hybrid DFT (HSE06) predicts that Pt₂Cu₅Ni [I4/mmm] ((100) biaxial strain, ε = +2%) has a computed band gap of 0.00 eV.
r²SCAN+D4 predicts that ordered Mg₀.₇₅Zn₀.₂₅Se [Amm2] ((010) biaxial strain, ε = +2%) has a computed band gap of 2.51 eV.
revPBE0+SOC gives CaLa₂ZrO₆ [R3] a computed band gap of 6.83 eV.
DFT (PBEsol) gives InGa3As4 [Cm] (remark: doubtful: the gap is so narrow that the bands may be crossed or inverted) a computed band gap of 0.02 eV. In the lab, In0.25Ga0.75As (alloy, F-43m) shows a band gap of 1.18 eV (film, strained on GaAs, optical measurement).
hybrid DFT (HSE06) predicts that TaNbCu3Al3 [P4mm] (-1.5% biaxial strain in the (001) plane) has a computed band gap of 0.00 eV.
M05-2X gives GaAl₃PAs₃ [Amm2] ((001) biaxial strain, ε = +3%) a computed band gap of 3.72 eV.
hybrid DFT (HSE06) predicts that HfMo₂N [Cmmm] has a computed band gap of 0.00 eV.
HISS predicts that rutile tin(IV) oxide [P4₂/mnm] (+0.8% axial strain in the [110] direction) has a computed band gap of 4.33 eV. In experiments on SnO2 (P42/mnm), the band gap is 3.6 eV (n-type).
DFT (r2SCAN) gives NaHS [P21/m] a computed band gap of 4.02 eV.
hybrid DFT (HSE06) gives Au3Ag [P-6m2] a computed band gap of 0.00 eV.
evGW@r²SCAN predicts that rhombohedral barium metatitanate has a computed band gap of 4.83 eV. Measurements on BaTiO3 (P4mm) find a band gap of 3.3 eV (n-type).
DFT (PBEsol) predicts that CsCaSb [P4/nmm] has a computed band gap of 1.72 eV.
r²SCAN0 predicts that SrNbNO₂ [I4cm] (uniaxially strained by +1% along [110], zero transverse strain) has a computed band gap of 3.76 eV. Measurements on unstrained SrNbNO2 (alloy, I4/mcm) find a band gap of 1.9 eV (optical absorption edge).
HSE06+D3 predicts that copper cyanide [P6mm] has a computed band gap of 2.96 eV.
vdW-DF-C09 predicts that Ti2Pt2SnSi [P-4m2] has a computed band gap of 0.84 eV.
DD-RSH-CAM+SOC predicts that SrAg2SiSSe3 [P1] has a computed band gap of 1.60 eV.
hybrid DFT (HSE06) gives Ge₉C [R3m] a computed band gap of 0.00 eV.
r²SCAN+SOC gives lithium hexafluoroarsenate(V) [Fm3̄m] a computed band gap of 6.42 eV.
optB86b-vdW predicts that RuPtCuAl₃ [I4/mmm] has a computed band gap of 0.00 eV.
mTASK gives Mg₂CdZnTe₄ [I4̄] a computed band gap of 3.57 eV.
evGW@r²SCAN predicts that rock salt cadmium monosulfide ((001) biaxial strain, ε∥ = +2%, ε⊥ = 0) has a computed band gap of 1.23 eV. Measurements on unstrained CdS (P63mc) find a band gap of 2.5 eV (298 K).
hybrid DFT (HSE06) predicts that SrCa₂P₂ [P3̄m1] has a computed band gap of 2.34 eV.
GW (G0W0@PBE) gives GeS2 [I-42d] (at 6 GPa) a computed band gap of 3.05 eV. Experimentally, GeS2 (phase not stated) at ambient pressure has a band gap of 3.4 eV.
hybrid DFT (HSE06) predicts that ScAuSi [F-43m] has a computed band gap of 0.63 eV.